{"compound": "half-Heusler MnPtSn", "space_group": "F-43m", "system": "-1% biaxial strain in the (111) plane", "method": "GGA-PBE", "density of states within about 0.2 eV of the Fermi level [states/eV per atom]": 0.601, "mean Fermi velocity [10⁵ m/s]": 5.142, "spin polarisation near the Fermi level [%]": -18.48, "largest spin moment on one atom [μB]": 3.613, "experimental value": "unstrained MnPtSn (cubic half-Heusler, F-43m): ordered moment = 3.52 μB (for Mn, 2 K, powder neutron diffraction)"}